Calculated properties

Task: estimate the r²SCAN result for beta-Mn-type Al₂Mo₃C(110).
Answer: meta-GGA (r2SCAN) adsorption energy for *H -0.91 eV, OH adsorption energy (r2SCAN) -1.644 eV and atomic hydrogen adsorption energy minus OH adsorption energy from the r²SCAN meta-GGA 0.74 eV

Experiment gives Zr3Al3C5 (P63/mmc) a shear modulus of 157 GPa (ceramic) and a Young's modulus of 374 GPa (ceramic).
Task: estimate the LDA result for zirconium aluminum carbide (Zr₃Al₃C₅) (P6₃/mmc).
Answer: G 167 GPa and Young's modulus 399 GPa

Q: What does HSE06+D3 give for indium tin bromide (In₂SnBr₆) (R3)?
A: The total magnetic moment per atom is 0.00 μB/atom.

Task: estimate the r²SCAN result for the (111) surface of LaIr (Cmcm).
Answer: surface energy 0.97 J m-2

Q: What does HSE06 give for In₂SiS (I4̄2d)?
A: The total magnetic moment per atom is 0.00 μB/atom.

Q: What does py-sc-fermi, on r2SCAN+rVV10's energies with HSE06's band edges give for barium yttrium indium selenide (Ba₂YInSe₅) (Cmc2₁)?
A: The log10 of the dissolved donor concentration in cm⁻³ is 18.9, the common logarithm of the number of conduction electrons per cubic centimetre at 300 K is 17.1 and the EC − EF at 300 K is 0.09 eV.

Q: What does rev-vdW-DF2 give for BiAsTeSe₂ (R3m)?
A: The atomic volume is 27.7 Å³/atom.

Task: estimate the r2SCAN+rVV10 result for a (001)-oriented surface of Hf₃Sn intermetallic (Cmcm).
Answer: electron work function 4.30 eV

Q: What does r²SCAN give for Ba₆Si₂O (P2₁/c)?
A: The heat of formation is -0.86 eV/atom.

Experiment gives Y3GaO6 (Cmc21) a band gap of 5.49 eV (powder, UV-visible absorption).
Q: What does HSEsol give for yttrium gallium oxide (Y₃GaO₆) (Cmc2₁)?
A: The calculated smallest direct band-gap energy Eg,dir is 5.62 eV, the calculated energy gap including spin-orbit interaction is 5.47 eV, the ρ is 5.57 g cm⁻³ and the energy relative to the most stable decomposition products is 3 meV/atom.

Q: What does r2SCAN+D4 give for GeXe₁₅N₁₆H₁₆O₄₈F₃₂ (Cm)?
A: The total magnetic moment per atom is 0.00 μB/atom.

Q: What does r2SCAN+rVV10 give for the (110) surface of YCuTeSe (P21/c)?
A: The surface energy is 0.63 J m-2.

Task: estimate the r2SCAN+rVV10 result for SrEu7Er8Te16 (R-3m) (remark: 4f moments left out; the magnetic order is undecided).
Answer: largest atomic magnetic moment 6.90 μ_B, saturation magnetic polarisation Js 0.08 T, Fermi-level spin polarization magnitude 0.00 % and energy of the lowest non-ferromagnetic order relative to the ferromagnetic state -1 meV per magnetic atom

Task: estimate the HSE06+D3 result for HgAg₂GeTe₃Se (Cm).
Answer: total magnetic moment per atom 0.00 μB/atom

Task: estimate the LDA result for titanium vanadium carbide (TiVC₂) (R3̄m).
Answer: heat of formation -0.75 eV/atom

Q: What does r²SCAN give for Dy3Ni4Sn4 (Immm)?
A: The minimum anti-site pair energy is 1.04 eV.